First-principles data

compound & symmetry & case & functional & average volume per atom [Å3/atom] & measured \\
\hline
K2NiF4-type Eu2TiO4 & - & - & DFT-LDA & 12.6 & - \\
SiO2 & P6222 & -2.4% biaxial strain in the (10-10) plane & non-SCC DFTB (tight binding) & 12.7 & unstrained SiO2 (P6222): volume = 13.23 Å³/atom (diffraction) \\
zircon-type LuPO4 & I4_1/amd & - & PET-OMAD-S (machine-learned potential) & 11.7 & volume = 11.40 Å³/atom (diffraction) \\
Hf3Ti3Al6C10 & P3m1 & P = 10 GPa & r²SCAN & 10.8 & - \\